Calculated properties

SbVS4 (P63/mmc) (no spin) was studied in vdW-DF-cx (remark: doubtful: it includes the strain energy of another functional's geometry), where its ΔE with respect to the FM-initialized state equals 54.20 meV per V atom.
Within LDA, lanthanum silver oxysulfide (P3m1) (under uniaxial strain of +3.6% in the [1-100] direction) is found to have a strain energy E_s of 3.107 meV atom⁻¹ and an axial stress under uniaxial loading (tensile positive) of 1.761 GPa.
Within MACE-MPA-0 (machine-learned potential), iridium nickel germanide (IrNiGe) (Amm2) (remark: without LO-TO splitting) is found to have an ω_max(Γ) of 283 cm^-1.
SnGe (F-43m) (at 4 GPa) was studied in MACE-MPA-0 (machine-learned potential) (remark: without LO-TO splitting), where its ω_max(Γ) equals 223 cm^-1.
Within LDA, α-germanium monotelluride (R3m) (+1% isotropic strain within the (0001) plane) is found to have a V/N of 25.9 Å³ per atom. Measurements on unstrained GeTe (Fm-3m) find a volume of 27.27 Å³/atom (diffraction).
Within MACE-MPA-0 (machine-learned potential), ordered SrZr0.5Ti0.5O3 (Amm2) is found to have an E_f of -3.31 eV per atom.
Within PBEsol, Ge2N4Si (Cc) (+2.4% shear, axes [100] and [010]) (remark: doubtful) is found to have a directionally averaged hole effective mass (harmonic mean) of 1.411 m_0.
Within vdW-DF2, barium bismuth tantalum oxide (Ba2BiTaO6) (Pmm2) (+3% isotropic strain within the (100) plane) is found to have a strain energy E_s of 12.79 meV atom⁻¹ and an average in-plane stress (tensile positive) of 3.419 GPa.